{"compound": "Ag3Cs3F13", "space_group": "P1", "method": "r2SCAN", "V/N [Å3/atom]": 19.7}
{"compound": "Zn2Li4Si3", "space_group": "I-4", "method": "r2SCAN", "E_form [eV/atom]": -0.24}
{"compound": "MnW2Cl8", "space_group": "P2/m", "method": "r2SCAN+U+rVV10", "V/N [Å3/atom]": 23.8}
{"compound": "Bi2RbF7", "space_group": "C2", "method": "HSE06", "calculated bandgap energy [eV]": 6.69}
{"compound": "NaLi2GaP2", "space_group": "I-42d", "method": "DD-r2SCANH with spin-orbit coupling", "offset of the lowest direct gap above the band gap computed with DD-r²SCANH [eV]": 0.00}
{"compound": "λ-manganese(IV) oxide", "experiment": "MnO2 (phase not stated): formation enthalpy -124.5 kcal/mol, or -1.8 eV/atom (298 K, crystalline)", "method": "r2SCAN+U", "E_form [eV/atom]": -1.77}
{"compound": "Na", "space_group": "Im-3m", "experiment": "density 970 kg/m³, or 0.97 g/cm³ (at STP), cohesive energy 25.9 kcal/mol", "method": "r2SCAN", "density [g/cm³]": 1.01, "formation energy with respect to competing phases [meV atom⁻¹]": 0, "cohesive energy of the solid [eV/atom]": 1.08, "density of states at the Fermi level [per eV per atom]": 0.45}
{"compound": "NbTiSi", "space_group": "I4/mmm", "method": "r2SCAN", "E_form [eV/atom]": -0.66}
{"compound": "ferrous oxide", "space_group": "C2/c", "experiment": "FeO (R-3m): volume 10.07 Å³/atom (8 K, diffraction)", "method": "r2SCAN", "V/N [Å3/atom]": 11.6}
{"compound": "Mn2Y2Sr5O10", "space_group": "R-3m", "method": "r2SCAN+U", "density [g/cm³]": 5.06}
{"compound": "CrCs4P2Te", "space_group": "P2/m", "method": "r2SCAN+rVV10", "net magnetic moment μ [Bohr magnetons per atom]": 0.00}
{"compound": "ZnBaAs2", "space_group": "Imm2", "method": "r2SCANh", "E_form [eV/atom]": -0.90}